Calculated properties

## beta-B2O3 (Cmc21)
DFT-PBEsol results
a: 7.826 Å
b lattice parameter: 4.624 Å
unit cell dimension c: 4.134 Å
mass per unit volume: 3.090 g cm⁻³
average nearest-neighbour interatomic distance: 1.427 Å
min. internuclear distance: 1.381 Å
measured: a = 7.804 Å (powder X-ray diffraction, on the paper's own axes), density = 3.11 g/cm³ (B2O3-II)

## Zn2SiO4-V (Imma), As substituting for O (site 1 of 4), 1 in 16
DFT-HSE06 results
a: 5.679 Å
b lattice parameter: 11.95 Å
unit cell dimension c: 8.853 Å
average of the 2 shortest interatomic distances from the doping site: 2.229 Å
relative variation of the volume per atom: 7.972 %

## LiZrRhPb (F-43m), point defect Sn_Pb, 1/8 substitution
DFT-r2SCAN results
a: 6.514 Å
average of the 8 shortest interatomic distances from the doping site: 2.791 Å
relative variation of the volume per atom: -0.464 %

## YPt3As (I4mm), Au substituting for Pt (8-fold site), 1 in 15
DFT-r2SCAN results
a: 4.031 Å
unit cell dimension c: 11.33 Å
average of the 8 shortest interatomic distances from the doping site: 2.762 Å
relative variation of the volume per atom: 0.786 %

## Ca4Cu (Cc), Ag substituting for Cu, 1 in 6
DFT-r2SCAN results
a: 9.676 Å
b lattice parameter: 9.695 Å
unit cell dimension c: 7.391 Å
average of the 8 shortest interatomic distances from the doping site: 3.225 Å
relative variation of the volume per atom: 0.800 %

## V2MoCr (Fm-3m), point defect Nb_Mo, 1/8 substitution
DFT-r2SCAN results
a: 5.974 Å
average of the 8 shortest interatomic distances from the doping site: 2.624 Å
relative variation of the volume per atom: 0.575 %

## NbV6Mo2 (C2/m)
DFT-r2SCAN results
a: 9.610 Å
b lattice parameter: 3.061 Å
unit cell dimension c: 9.177 Å
mass per unit volume: 7.612 g cm⁻³
average nearest-neighbour interatomic distance: 2.588 Å
β angle of the conventional unit cell: 107.4 °

## Ta5Nb4Pd (P4/mmm)
DFT-r2SCAN results
a: 3.298 Å
unit cell dimension c: 16.26 Å
mass per unit volume: 12.98 g cm⁻³
average nearest-neighbour interatomic distance: 2.829 Å
min. internuclear distance: 2.808 Å

## ordered Sb2S0.5Se0.5Te2 (R3m), point defect Cl_S, 1/4 substitution
r²SCAN+D3(BJ) results
a: 4.234 Å
unit cell dimension c: 59.69 Å
average of the 6 shortest interatomic distances from the doping site: 3.061 Å
relative variation of the volume per atom: 2.374 %

## BaLa2Se3 (P-3m1), point defect S_Se (next to 3 Ba and 3 La), 1/12 substitution
DFT-r2SCAN results
a: 4.394 Å
unit cell dimension c: 10.94 Å
average of the 6 shortest interatomic distances from the doping site: 3.112 Å
relative variation of the volume per atom: -0.857 %

## gray arsenic (R-3m)
r²SCAN+D3(BJ) results
a: 3.757 Å
unit cell dimension c: 10.69 Å
measured: a = 3.76, c = 10.55 Å (α (A7), hexagonal axes)

## ordered Hf0.5Ti0.5NbGe (I4mm)
DFT-r2SCAN results
a: 3.811 Å
unit cell dimension c: 14.54 Å
mass per unit volume: 8.765 g cm⁻³
average nearest-neighbour interatomic distance: 2.690 Å
min. internuclear distance: 2.674 Å